DFT results

Within SevenNet-l3i5 (machine-learned potential), Pd3Co (P4/mmm) (at 8 GPa) is found to have an average volume per atom of 14 A^3/atom.

Within GGA-PBEsol, Sn6LaCa (P4/mmm) (-1% biaxial strain in the (110) plane) is found to have an average volume per atom of 26 A^3/atom.

In the lab, unstrained Ba2YInSe5 (Cmc21) shows a volume of 29.37 Å³/atom (153 K, diffraction). Within PET-MAD-S 1.6 (machine-learned potential), Ba2YInSe5 (Cmc21) (+0.5% biaxial strain in the (001) plane) is found to have an average volume per atom of 31 A^3/atom.

Experiment gives unstrained ZrTe (P-6m2) a volume of 23.68 Å³/atom (diffraction). Within GGA-PBE, ZrTe (P-6m2) (+1.5% biaxial strain in the (0001) plane) is found to have an average volume per atom of 24 A^3/atom.